First-principles data

DFT (r2SCAN) gives Sn2 Ta1 V1 [I4mm] (pressurized to 2 GPa) a change in volume of -1.697 %. BEEF-vdW gives NaCl-type SnSe (under uniaxial strain of -1.2% in the [110] direction) a calculated band gap of 0.00 eV. In experiments on unstrained SnSe (Pnma), the band gap is 0.9 eV (approximate). PET-OMAD-S+D3(BJ) (machine-learned potential) gives Be1 S4 Zn3 [P3m1] (remark: without LO-TO splitting) a highest zone-center phonon frequency of 601 cm⁻¹. BEEF-vdW gives Ni2AuSn [Fm-3m] an elastic constant C44 of 59.68 GPa and a Poisson's ratio (Hill average) of 0.409. WC predicts that GeRu2O6 [P-31m] has a density of states within about 0.2 eV of the Fermi level of 0.636 states/eV per atom, a spin polarisation near the Fermi level of 25.59 % and a largest spin moment on one atom of 0.525 μB. PBE0 gives H4 Rb4 S3 Te1 [Cm] a calculated band gap of 2.89 eV. DFT (r2SCAN) predicts that Ta3Mo5 [Cmmm] has a resistivity at 300 K of 4.6 μΩ cm. r2SCAN+D3(BJ) gives Pt2 S2 Se4 Sn1 [C2] a lowest optical phonon at the zone centre (negative if imaginary) of 74.34 cm⁻¹. PBEsol+DMFT gives ilmenite-type MnNiO3 [R-3] (ε_biax = -1% in the (0001) plane) a calculated band gap of 2.37 eV. Measurements on MnNiO3 (rhombohedral, R-3) find a band gap of 2.2 eV (nanostructure, UV-visible absorption). PBEsol+DMFT gives Fe1 Pd5 V2 [I4/mmm] (lattice fixed to that of Co2FePd5) a largest lasting moment of a d shell in the paramagnet of 2.749 μB and a largest instantaneous moment of a d shell of 2.876 μB. DFT (r2SCAN) gives Cd2 Pb2 S1 Se3 [P3m1] (remark: doubtful) a mean electron effective mass of 0.60 electron masses. DFT (r2SCAN) gives wurtzite InAs [P63mc] (+1.6% uniaxial strain along [0001], other dimensions held) an energy relative to the unstrained cell of 2.546 meV/atom and a uniaxial stress, positive in tension of 1.735 GPa.